Simulation summary

HSE06 hybrid DFT run on GeSi3 (space group Pmmn), +1.5% biaxial strain parallel to (001) finished: theoretical Eg (direct) = 1.081 eV
HSE06 hybrid DFT run on CsClF6 (space group R-3), -1.6% biaxial strain parallel to (0001) finished: theoretical Eg (direct) = 4.579 eV
HSE06 hybrid DFT run on Sr4CdS5 (space group I4/mmm) finished: theoretical Eg (direct) = 2.782 eV, mh* (harmonic average over directions) = 0.655 mₑ, arithmetic mean of the Voigt and Reuss shear moduli = 33.22 GPa, aggregate Young's modulus Y (VRH) = 82.59 GPa, second-order elastic constant C11 = 94.24 GPa, second-order elastic constant C12 = 39.31 GPa
HSE06 hybrid DFT run on rock-salt calcium monotelluride, +4.5% biaxial strain parallel to (110) finished: theoretical Eg (direct) = 3.127 eV
HSE06+D3(BJ) run on silicon monophosphide (space group R-3m), external pressure of 1.5 GPa finished: theoretical Eg (direct) = 2.473 eV; vs experimental value: SiP (Cmc21) at ambient pressure: band gap = 1.71 eV
HISS run on CdSn2I6 (space group C2/m), +1% [100] uniaxial strain, lateral dimensions fixed finished: theoretical Eg (direct) = 2.800 eV
GGA-PBEsol run on tetragonal scheelite bismuth vanadium tetraoxide, +3% (110) biaxial strain, out-of-plane dimension fixed finished: theoretical Eg (direct) = 2.220 eV
HSE06 hybrid DFT run on In2GaAlP4 (space group Cm) finished: theoretical Eg (direct) = 1.948 eV
r2SCAN-L run on Zn2SSe (space group I-42d), +1% (110) biaxial strain, out-of-plane dimension fixed finished: theoretical Eg (direct) = 1.864 eV
HISS run on Al3GaO6 (space group Pc), +2% [010] uniaxial strain, lateral dimensions fixed finished: theoretical Eg (direct) = 7.398 eV; vs experimental value: Al3GaO6 (alloy, R-3c): band gap = 7.88 eV (film, XPS energy-loss onset)
DD-RSH-CAM run on NaLiCdO2 (space group P3m1) finished: theoretical Eg (direct) = 3.455 eV
HSE06 hybrid DFT run on Al2B2PAs3 (space group Cm) finished: theoretical Eg (direct) = 1.156 eV